First-principles data

Compound, Space group, System, Theory, Remark, Result, experiment
Ru, Fm-3m, "(001) surface, 3.7 Å film", r2SCAN, doubtful, density of states within about 0.2 eV of the Fermi energy 1.768 states/eV per atom, -
PtInAl, F-43m, "(110) surface, 11.0 Å film", PBE, -, surface energy per unit area 0.9 J m⁻², -
GeSi5N8, Pm, "Ga-for-Si substitution (site 3 of 5), 1 in 10", RPBE, doubtful: it includes the strain energy of another functional's geometry, substitution energy E_sub 3.0 eV, -
K3B2Ta3O12, P-62m, "Si-for-B substitution, 1 in 4", PBEsol, -, lattice constant a 8.903 Å; cell length c 3.901 Å; average of the 3 shortest interatomic distances from the doping site 1.564 Å; per-atom volume change ΔV/V0 2.112 %, -
PbSb2O6-type strontium metaantimonate, -, "neutral O monovacancy, 27-atom cell", PBE, -, largest host-atom relaxation distance 0.175 Å, -
Zr4Ge3Sn, P3m1, "Sb-for-Ge substitution (next to 3 Sn and 3 Zr), under +2.4% of biaxial strain in the (0001) plane (on the ordered crystal's own axes), 16.7% Sb", PBE, -, density of states within about 0.4 eV of the Fermi energy 0.790 states/eV per atom, -
Si5CGe4, Imm2, -, PET-OMat-S (machine-learned potential), -, mean atomic volume 19 Å3/atom, -
3R-molybdenum(IV) sulfide, -, "sheet, 2 layers", SCAN, doubtful, EA 4.4 eV, MoS2 (P63/mmc): electron affinity = 4 eV
InAlPBi, Pmm2, -, PBEsol, -, density of states within about 0.4 eV of the Fermi energy 0.093 states/eV per atom, -
Cu3Al5, Pmm2, -, PBEsol, -, density of states within about 0.4 eV of the Fermi energy 0.334 states/eV per atom, -
InGa2Al2Sb5, R3m, "(11-20) surface, 4.4 Å film", PBE, -, VBM depth below vacuum 4.9 eV, -
Sc5N4P, R-3m, "C-for-N substitution (site 1 of 2), 1 in 16", PBE, doubtful, substitution energy E_sub 2.6 eV, -
Pt3Au, Pm-3m, -, WC, -, density of states within about 0.4 eV of the Fermi energy 1.050 states/eV per atom, -
trirutile cobalt antimonate, -, "(100) surface, 4.7 Å film", PBEsol, -, density of states within about 0.2 eV of the Fermi energy 0.375 states/eV per atom; spin polarization ratio near the Fermi energy -76.15 %; largest on-site spin moment 2.556 Bohr magnetons, -
Cu3Al4, C2/m, "neutral B at an interstitial site, 35-atom cell, Al-rich", r2SCAN, doubtful: it includes the strain energy of another functional's geometry, ΔEf 0.6 eV, -
hexagonal La2O3, P-3m1, "neutral O vacancy (6-fold site), 30-atom cell", PBE0@PBE, -, computed maximum gap around the Fermi energy 4.071 eV; computed E_LUMO − E_HOMO 1.883 eV, undoped La2O3 (P-3m1): band gap = 5.7 eV
KNi2Se2, I4/mmm, "(100) surface, 7.7 Å film", LDA, -, density of states within about 0.2 eV of the Fermi energy 1.056 states/eV per atom, -
β-ditantalum nitride, -, -, MACE-MPA-0 (machine-learned potential), -, C44 106.4 GPa, -
BaSrHf2O6, Cmmm, -, LDA, doubtful: it includes the strain energy of another functional's geometry, ΔHf -3.8 eV per atom, -
Tl2SrPbI6, C2/m, -, PET-MAD-S 1.6 (machine-learned potential), -, mean atomic volume 43 Å3/atom, -
BiRuO3, R3c, -, PBE, doubtful, density of states within about 0.4 eV of the Fermi energy 0.628 states/eV per atom, -
Zn2SnSiO6, R3, -, PBE, -, lattice constant a 5.123 Å; cell length c 13.43 Å; volumetric mass density 6.099 g/cc; mean nearest-neighbour distance 1.883 Å; Si–neighbour distance averaged over the 6 closest atoms 1.829 Å, -
γ-indium monoselenide, R3m, "sheet, 2 layers", PBE+D3(BJ), -, VBM depth below vacuum 5.6 eV, -
TaNbP2, Imm2, "Si substituting for P (next to 4 Nb and 2 Ta), 1 in 18", PET-MAD-S 1.6 (machine-learned potential), -, substitution energy E_sub 1.3 eV, -
Sn2PbMg3Se6, C2/m, -, PET-OMat-S (machine-learned potential), -, mean atomic volume 25 Å3/atom, -
GaAl3N4, P3m1, under +3% of biaxial strain in the (0001) plane, PBE+D3, -, computed maximum gap around the Fermi energy 2.994 eV; computed E_LUMO − E_HOMO 2.994 eV, "Al0.75Ga0.25N (alloy, wurtzite, P63mc): band gap = 5.25 eV (film, 300 K, deep-UV photoluminescence)"
β-GaAlO3, C2/m, "(100) surface, 17.7 Å film", PET-MAD-S 1.6 (machine-learned potential), -, surface energy per unit area 0.8 J m⁻², -
SnSb2Te4, R-3m, "sheet, 1 layer", HSEsol, -, computed Eg (direct) 0.919 eV, -
SrCaBa2Zr4O12, I4/mmm, -, MACE-MPA-0 (machine-learned potential), -, mean atomic volume 15 Å3/atom, -
PtPdGe2, Pmn2_1, "(100) surface, 7.3 Å film", r2SCAN, -, work function Φ 4.7 eV, -
Mg3CdZn2O6, P3m1, -, PBE+D3(BJ), -, ΔHf -2.0 eV per atom, -
PtCrSb2, P-3m1, "(10-10) surface, 3.6 Å film", PBEsol, -, density of states within about 0.2 eV of the Fermi energy 0.642 states/eV per atom; spin polarization ratio near the Fermi energy 37.35 %; largest on-site spin moment 3.342 Bohr magnetons, -